HSE06 gives a random mixed crystal of GeS$_{1-x}$Se$_{x}$ (x = 0.5) (#62) a computed band gap of 1.51 eV. In experiments on undoped GeS0.5Se0.5 (alloy, Pnma), the band gap is 1.38 eV (polarised absorption and photoreflectance).
r²SCAN predicts that the (110) surface of Y3In5 (Cmcm) (ending in In over In and 2 Y) has an E$_{surf}$ of 0.96 J/m2.
r2SCAN with HSE06 band edges gives Cd vacancy in CdPtGeO5 (C2/c) (in equilibrium with the phases into which the crystal would decompose) (remark: further charges may be stable) a formation energy E$_{f}$ of the defect with charge -1 for a Fermi level at the top of the valence band of 2.12 eV and a formation energy E$_{f}$ of the defect with charge -2 for a Fermi level at the top of the valence band of 3.05 eV.
r²SCAN gives the (100) surface of ErCoC2 (Amm2) (ending in half a plane of Er over CoC2) an outward shift δz of outer Er atoms with respect to mid-slab of -0.32 Å.
r²SCAN predicts that Cu$_{2}$GaAlO$_{4}$(10-10) (#164) (terminated by CuO$_{2}$ over GaAl) has a height of occupied surface states above the valence-band maximum (VBM) of 0.33 eV, an unoccupied surface-state depth (E$_{c}$ − E$_{ss}$) of 0.10 eV and a mean tensile surface stress (τ$_{11}$ + τ$_{22}$)/2 of 2.1 N/m.
r2SCAN with HSE06 band edges gives the $\mathrm{Ba_{Cs}}$ defect in Cs(NH$_{3}$)NH$_{2}$ (#62) (remark: further charges may be stable) a (+1/0) CTL above the VBM of 3.81 eV and a (+1/0) CTL below the CBM of 0.12 eV.
r2SCAN+U gives the (100) surface of NaMnZr2F11 (C2/m) (ending in half a plane of F over F) an E$_{surf}$ of 0.34 J/m2.
r²SCAN predicts that an isolated Al solute atom in Zr$_{3}$Zn$_{3}$N (#227) (remark: it replaces Zn; with a chemical potential of -0.44 eV for the replaced atom) has a solution energy relative to the elemental solute of -0.87 eV.
HSE06 gives LaSiAs$_{3}$(010) (#33) (terminated by As over Si$_{2}$As, from the bulk band edges) a conduction band minimum below the vacuum level of 5.09 eV.
r²SCAN predicts that Eu$_{3}$Ag$_{2}$(110) (#127) (terminated by a half layer of Eu over Eu) has an outward shift δz of outer Eu atoms with respect to mid-slab of 0.00 Å.
r2SCAN with HSE06 band edges gives the $\mathrm{Li_{Zn}}$ defect in ilmenite-type ZnSnO$_{3}$ (remark: further charges may be stable) a zero-phonon line for electron capture in charge state 0 of 2.53 eV, a lattice relaxation energy for electron capture by the 0 charge state of 1.01 eV, a mean energy of the phonons coupled to electron capture by a center of charge 0 of 51 meV, a lower bound on the Huang–Rhys factor S for electron capture in charge state 0 of 19.8, a classical ΔE$_{b}$ for nonradiative electron capture at charge 0 of 0.57 eV and an emission peak energy for radiative electron capture in charge state 0 of 1.52 eV.
r2SCAN with HSE06 band edges predicts that the $\mathrm{Mo_{As}}$ defect in Ca$_{2}$BiO$_{2}$(AsO$_{4}$) (#36) has a ZPL position for hole capture by a center of charge 0 of 2.99 eV, a Franck-Condon shift d$_{FC}$ for capture of a hole by a center of charge 0 of 1.40 eV, an average vibrational quantum for hole capture by a center of charge 0 of 65 meV, a lower bound on the HR factor for hole capture at charge 0 of 21.7, a classical barrier for nonradiative hole capture in charge state 0 of 0.45 eV and a free-to-bound emission peak (radiative hole capture, initial q = 0) of 1.59 eV.